First-principles data

Compound	Space group	System	observed	Theory	V/N [Å³/atom]
ordered Sc0.5Ga0.5N	P4/mmm, #123	-	-	PBEsol	10.5
YScAlN3	C2/m	-	-	MACE-MPA-0 (machine-learned potential)	11.6
CoAl5	P4/mmm, #123	-	-	PBEsol	14.6
ordered Si0.5Sn0.5	Pmma, #51	(001) biaxial strain, ε = -0.8%	-	GFN1-xTB (tight binding)	26.7
CeGa3B3	R3m	-	-	PBEsol	16.9
Bi7Sb	R3m, #160	-2% [0001] uniaxial strain	-	MACE-MPA-0 (machine-learned potential)	36.3
FeNi	Pm-3m	-	FeNi (P4/mmm): volume 11.49 Å³/atom (diffraction)	PBE	11.6
InBiO2	P6_3/mmc, #194	-	-	PBE	19.8
AgAsSe2	P4/mmm, #123	-	AgAsSe2 (R-3m): volume 22.54 Å³/atom (diffraction)	LDA	19.9
Hf2CoPt3Si4	P-4m2, #115	(001) biaxial strain, ε = +4.5%	-	MACE-MPA-0 (machine-learned potential)	15.9
AuScO2	P6_3/mmc, #194	-	-	PBEsol	13.6
HfSiC2	P6_3mc, #186	(0001) biaxial strain, ε = -1.5%	-	PET-OMAD-S (machine-learned potential)	12.8